Task: estimate the PW91 result for MnCoPtNi (Pmmm).
Answer: magnetic moment 1.1 μB/atom

Q: What does DFT (PBEsol) give for PdFe (R-3m)?
A: The magnetic moment is 1.6 μB/atom.
In experiments on PdFe (alloy, Fm-3m), the saturation moment per atom is 1.685 μB (magnetic induction).